Simulation summary

With GFN1-xTB (tight binding), we obtain for Mo1 S2 Se2 W1 [P6̄m2, no. 187] (+3.6% biaxial strain in the (0001) plane) a ΔE vs. the undeformed cell of 26.78 meV per atom and a half-trace of the in-plane stress tensor (compression negative) of 6.170 GPa. Calculations on YAlN2 [R3m] with PET-OMat-S (machine-learned potential) yield an elastic stiffness constant C44 of 23.20 GPa and a ν_VRH of 0.349. Calculations on WC (tungsten carbide) [P6₃mc, no. 186] with PET-MAD-S 1.6 (machine-learned potential) yield a bulk modulus B0 of 261 GPa. Experimentally, WC (P-6m2) has a bulk modulus of 397 GPa (powder, synchrotron XRD in a diamond anvil cell). With DFT-PBEsol, we obtain for Cs1 Er1 Se4 [P4/nbm, no. 125] (+1.6% uniaxial strain along [001], other dimensions held) (remark: not the ground state) an average nearest-neighbor distance ⟨dNN⟩ of 2.710 Å, a minimum first-shell distance around Er of 2.949 Å and a first-shell Er bond distance (max.) of 2.949 Å.